Q: What does DFT (PBEsol) give for La2Pd2O5 (space group P42/m) (+3% shear strain between [001] and [110])?
A: The static dielectric constant κ is 18.8.

Q: What does HSE06+D3(BJ) give for In₂Sb₂S₃Se₃ (space group R3m) ((0001) biaxial strain, ε = +1%)?
A: The calculated minimum direct band gap is 1.347 eV, the E_strained − E_unstrained is 1.770 meV atom⁻¹ and the average in-plane normal stress (+ tensile, − compressive) is 1.196 GPa.

Task: estimate the hybrid DFT (HSE06) result for CrMoRu (space group Imma).
Answer: formation energy from the elements 0.57 eV per atom

Task: estimate the DFT (PBEsol) result for Li₂Sc₂Se₃Te (space group C2) (remark: without LO-TO splitting).
Answer: top zone-centre optical mode 314 cm^-1

Q: What does DFT (r2SCAN) give for AgScO₂ (space group P6₃/mmc)?
A: The formation energy from the elements is -2.53 eV per atom.

Task: estimate the hybrid DFT (HSE06) result for LuVS₄ (space group C2/c).
Answer: formation energy from the elements -1.23 eV per atom

Q: What does hybrid DFT (HSE06) give for TaCoGe (space group P6₃mc) (remark: without LO-TO splitting)?
A: The top zone-centre optical mode is 290 cm^-1.

Q: What does MACE-MPA-0 (machine-learned potential) give for NaLi₂Nb₃O₆ (space group Cm)?
A: The shear modulus (VRH average) is 71.01 GPa, the Young's modulus (Voigt–Reuss–Hill average) is 184.6 GPa, the highest phonon frequency at q = 0 for the cell used in the calculation is 542.9 cm^-1, the formation energy referenced to the R3m phases of LiNbO₂ and NaNbO₂ is 19.17 meV atom⁻¹, the Poisson's ratio from the Hill-averaged bulk and shear moduli is 0.300 and the isotropic aggregate VP is 6.795 km/s.

Q: What does DFT (r2SCAN) give for Sr₂AuZn (space group R3m)?
A: The average volume per atom is 34.8 Å^3/atom.

Q: What does DFT (r2SCAN) give for ilmenite-type ZnGeO₃?
A: The formation energy from the elements is -1.79 eV per atom.

Q: What does DSH+SOC give for LaY2LuO6 (space group P3m1) (-0.5% biaxial strain in the (0001) plane)?
A: The calculated minimum direct band gap is 6.978 eV.

Task: estimate the LDA (VWN) result for TaTi₂Mo₅ (space group I4/mmm).
Answer: near-Fermi-level density of states (DOS, window half-width ≈ 0.2 eV) 0.925 states/eV per atom

Task: estimate the PET-MAD-S 1.6 (machine-learned potential) result for TiVGe (space group P4/nmm).
Answer: average volume per atom 15.1 Å^3/atom

Q: What does DFT (PBEsol) give for GaAlB₂P₄ (space group Amm2) ((001) biaxial strain, ε = -3%) (remark: without LO-TO splitting)?
A: The top zone-centre optical mode is 699 cm^-1.

Q: What does DD-r2SCANH give for GaBr₂I (space group P-1)?
A: The calculated VBM–CBM gap is 5.40 eV.

Task: estimate the DFT (PBEsol) result for Ti₅Mo (space group P4/mmm).
Answer: near-Fermi-level density of states (DOS, window half-width ≈ 0.2 eV) 1.919 states/eV per atom, Drude plasma energy ħω_p averaged over directions 5.074 eV, Drude ħω_p (ab-plane component) 5.781 eV, ħω_p,c 3.223 eV, directionally averaged resistivity–mean free path product 5.655 10⁻¹⁶ Ω m² and resistivity–mean free path product in the basal plane 4.362 10⁻¹⁶ Ω m²

Task: estimate the hybrid DFT (HSE06) result for MgTaAu2 (space group P4/mmm) (remark: doubtful: it includes the strain energy of another functional's geometry).
Answer: formation energy from the elements -0.25 eV per atom

Task: estimate the rVV10 result for Sb4Te3 (space group R-3m) (at 1.5 GPa).
Answer: lowest zone-centre optic mode frequency (negative when imaginary) 37.14 cm^-1

Q: What does DFT (PBEsol) give for TiNbCo4Al2 (space group Pmm2)?
A: The lowest zone-centre optic mode frequency (negative when imaginary) is 126.0 cm^-1, the λep is 0.369 and the electronic MFP λe (T = 300 K) is 2.164 nm.

Q: What does hybrid DFT (HSE06) give for ilmenite TiNiO3 (space group R-3) (remark: not the ground state)?
A: The total magnetic moment per atom is 0.40 Bohr magnetons per atom.
Experiment gives TiNiO3 (R-3) a saturation moment per atom of 0.446 μB (in a saturating field, 1.5 K, pulsed-field magnetisation).

Task: estimate the non-SCC DFTB (tight binding) result for β-cristobalite SiO2 (space group I-42d) (+4.5% biaxial strain in the (110) plane).
Answer: E_strained − E_unstrained 17.73 meV atom⁻¹ and average in-plane normal stress (+ tensile, − compressive) 4.300 GPa

Task: estimate the hybrid DFT (HSE06) result for MgY₂ScO (space group P4/mmm) (remark: without LO-TO splitting).
Answer: top zone-centre optical mode 360 cm^-1

Task: estimate the hybrid DFT (HSE06) result for ScSn₃C₃N (space group Pm).
Answer: calculated VBM–CBM gap 2.35 eV

Task: estimate the Stillinger-Weber (force field) result for CdZn₄S₃Te₂ (space group R3m).
Answer: compression modulus 91 GPa